First-principles data

Li$_6$MnCl$_8$ in #225
functional: DFT (PBE)
volume: 19 Å3/atom

ZrTi$_2$N$_3$ in #164, +1.5% (0001) biaxial strain
functional: DFT (PBEsol)
volume: 10 Å3/atom

MgAgAs-type LuAuSn
functional: r2SCAN meta-GGA
volume: 24 Å3/atom
observed: volume 23.58 Å³/atom (diffraction)

Cu$_4$As$_2$S in #123
functional: optB88-vdW
volume: 17 Å3/atom